Compound, Space group, Case, Method, Remark, Result, experiment
MnCo₂Zn₇O₁₀, "P3m1, #156", -, r²SCAN, -, magnetic moment 0.25 μB per atom, -
B₄N₃P, "Amm2, #38", -, r²SCAN, doubtful: it includes the strain energy of another functional's geometry, formation energy -0.64 eV per atom, -
Ho₃Mn₅Au₄Cu₂, "Pmmn, #59", -, GGA-PBE, -, volume 18.5 Å³ per atom, -
Ru₃Co₃Ni, "R3m, #160", uniaxially strained by +1.5% along [0001], MACE-MPA-0 (machine-learned potential), -, "energy relative to the unstrained cell 3.030 meV/atom; uniaxial stress, positive in tension 5.129 GPa", -
rock salt indium(III) arsenide, -, -, r²SCAN, -, density of states within about 0.2 eV of the Fermi level 0.539 states/eV per atom; mean Fermi velocity 7.871 10⁵ m/s; shear modulus (Hill average) 32.39 GPa; Young's modulus (Hill average) 84.50 GPa; elastic constant C11 145.2 GPa; elastic constant C12 35.49 GPa, "InAs (F-43m): Young's modulus = 74 GPa; InAs (zincblende, F-43m): shear modulus = 31.4 GPa (isotropic polycrystal average)"
Hf₂Rh, "I4/mcm, #140", -, optB88-vdW, -, density of states within about 0.2 eV of the Fermi level 1.250 states/eV per atom, -
titanium orthosilicate, "C2, #5", "ε_biax = +2% in the (001) plane, all other strains zero", GGA-PBEsol, -, mean distance to the nearest neighbour 1.684 Å; shortest distance from O to its first shell of neighbours 1.627 Å; longest distance from O to its first shell of neighbours 1.825 Å, -
MoReTe₄, "P6̄m2, #187", -, GGA-PBE, -, density of states within about 0.2 eV of the Fermi level 0.561 states/eV per atom; spin polarisation near the Fermi level 23.48 %; largest spin moment on one atom 0.447 μB, -
Mg₂Cu, "P6₂22, #180", uniaxially strained by +2% along [11̄00], PET-MAD-S 1.6 (machine-learned potential), -, volume 17.9 Å³ per atom, unstrained Mg2Cu (Fddd): volume = 18.22 Å³/atom (diffraction)
ScB₇N₈, "Cm, #8", -, PET-MAD-S 1.6+D3(BJ) (machine-learned potential), -, bulk modulus 150 GPa, -
BaPbRu₂O₆, "Imm2, #44", -, AM05, -, density of states within about 0.2 eV of the Fermi level 0.565 states/eV per atom; spin polarisation near the Fermi level -1.96 %; largest spin moment on one atom 1.087 μB, -
NbMnCoIn, "F4̄3m, #216", -, SevenNet-l3i5 (machine-learned potential), -, formation energy -0.07 eV per atom, -
HgHF, "F4̄3m, #216", -, GGA-PBE, without LO-TO splitting, highest zone-center phonon 211 cm⁻¹, -
Ca₂AsCl, "P3m1, #156", "ε_biax = +3% in the (0001) plane, all other strains zero", GW (G₀W₀@PBE), -, calculated band gap 2.65 eV, -
Hf₂ZrNbO₈, "Amm2, #38", -, GGA-PBEsol, -, formation energy -3.24 eV per atom, -
TlAlPAs, "Pmm2, #25", -, GGA-PBEsol, -, bulk modulus 63 GPa, -
AgCuAl₄, "P4/mmm, #123", -, SevenNet-l3i5 (machine-learned potential), -, shear modulus (Hill average) 26.72 GPa; Young's modulus (Hill average) 72.53 GPa; elastic constant C11 137.5 GPa; elastic constant C12 59.04 GPa; elastic constant C13 71.39 GPa; elastic constant C33 94.24 GPa, -
RuCo₃Si₈, "Cmmm, #65", at a pressure of 5 GPa, GGA-PBE, -, lattice constant a 7.552 Å; lattice constant b 11.02 Å; lattice constant c 3.764 Å; density 5.330 g/cm³; mean distance to the nearest neighbour 2.304 Å; shortest distance from Co to its first shell of neighbours 2.265 Å, -
BaSrTi2O6, Pmm2, -, r²SCAN, doubtful: it includes the strain energy of another functional's geometry, formation energy -3.45 eV per atom, -
CdCaF₄, "Cmmm, #65", -, GGA-PBE, -, electron effective mass 0.57 electron masses, -
CsLaS2, R-3m, +1% biaxial strain in the (0001) plane, GGA-PBEsol, without LO-TO splitting, highest zone-center phonon 234 cm⁻¹, -
NbW₂Si₆, "C222, #21", uniaxially strained by +3% along [100], PET-OMAD-S (machine-learned potential), -, volume 13.9 Å³ per atom, -
ScBiSb₂Te₆, -, "freestanding sheet, strained +1% along both in-plane axes", HSE, -, calculated band gap 1.21 eV, -
cubic SZO, "Pm3̄m, #221", -, optB88-vdW, -, formation energy -3.70 eV per atom, "SrZrO3 (orthorhombic perovskite, Pnma): formation enthalpy = -1768 kJ/mol (powder, 298.15 K, emf third-law analysis combined with binary oxide data)"